Computed values

compound  space group  system  theory  remark  result  measured
Ba2ZrTiO6  P4/mmm  +1.5% uniaxial strain along [110]  r²SCAN  doubtful  average electron effective mass 0.76 m0  -
zinc oxide (ZnO)  F-43m  -  WC  without LO-TO splitting  ω_max(Γ) 386 cm^-1  ZnO (P63mc): highest zone-centre phonon = 551.7 cm⁻¹ (single crystal, 10 K, inelastic neutron scattering)